DFT results

At the DFT (PBEsol) level, ordered Al₀.₅Ga₁.₅O₃ (Cm) (+1% biaxial strain in the (010) plane) shows a volume of 10.4 Å³ per atom.

According to DFT (PBE), Ti₂MnFe (P4/mmm) (+2.25% biaxial strain in the (001) plane, other dimensions held) (remark: without LO-TO splitting) has a top optical phonon of 330 cm⁻¹.

According to DFT (PBE), YScO3 (Pnma) (+1.5% biaxial strain in the (001) plane) has a volume of 12.7 Å³ per atom.

At the PET-OMat-S (machine-learned potential) level, NbNiCo₂ (P4/mmm) shows a shear modulus (Hill average) of 109.2 GPa, a Young's modulus (Hill average) of 278.0 GPa, an elastic constant C11 of 309.1 GPa, an elastic constant C12 of 143.2 GPa, an elastic constant C13 of 157.2 GPa and an elastic constant C33 of 304.6 GPa.

According to DFT (PBEsol), a sheet of ReMoS₄ has a density of states within about 0.2 eV of the Fermi level of 0.494 states/eV per atom.

Measurements on ZnS (phase not stated) find a band gap of 3.54 eV (300 K, direct). At the HSE06@PBE level, ZnS (P3m1) shows a theoretical band gap of 3.16 eV.

At the DFT (PBEsol) level, Ga6S7 (P21/m) (at 6 GPa) shows a lattice constant a of 8.209 Å, a lattice constant b of 3.555 Å, a lattice constant c of 15.29 Å, a density of 4.864 g/cm³, a mean distance to the nearest neighbour of 2.373 Å and a mean distance from the Ga site to its first shell of neighbours of 2.535 Å.

Experimentally, unstrained ZnSiO3 (C2/c) has a volume of 11.05 Å³/atom (diffraction). At the MACE-MPA-0 (machine-learned potential) level, ilmenite-type zinc metasilicate (R3̄) (+1.5% uniaxial strain along [1-100]) shows a volume of 9.4 Å³ per atom.

Experiment gives Ni (Fm-3m) a band gap of 0 eV (a metal, no gap). According to DFT (r2SCAN), hexagonal close-packed nickel (no spin) has a theoretical band gap of 0.00 eV.

According to PET-OMAD-S (machine-learned potential), SnZrGe₂Si₂N₈ (Pm) (+1.5% biaxial strain in the (010) plane) has a volume of 13.4 Å³ per atom.

Experimentally, SnO (tetragonal, P4/nmm) has a density of 6.446 g/cm³. According to r2SCAN+rVV10, SnO (Pmn21) has a lattice constant a of 3.304 Å, a lattice constant b of 5.765 Å, a density of 5.880 g/cm³, a mean distance to the nearest neighbour of 2.118 Å, a shortest distance from Sn to its first shell of neighbours of 2.118 Å and a longest distance from Sn to its first shell of neighbours of 2.127 Å.

According to PET-OMAD-S (machine-learned potential), ordered GaP₀.₅Sb₀.₅ (R3m) (remark: without LO-TO splitting) has a top optical phonon of 338 cm⁻¹.

According to rev-vdW-DF2, Re2SSeTe2 (P3m1) has an energy of formation of 0.01 eV per atom.

At the PET-OMat-S+D3(BJ) (machine-learned potential) level, W₃MoS₂Se₆ (P3m1) (+2.4% uniaxial strain along [11-20]) shows a volume of 19.6 Å³ per atom.

According to GFN1-xTB (tight binding), Bi₂Te (P3̄m1) has a volume of 31.5 Å³ per atom.

According to rev-vdW-DF2, phosphorus tribromide (P6₃) (+1% biaxial strain in the (0001) plane) has a volume of 32.6 Å³ per atom.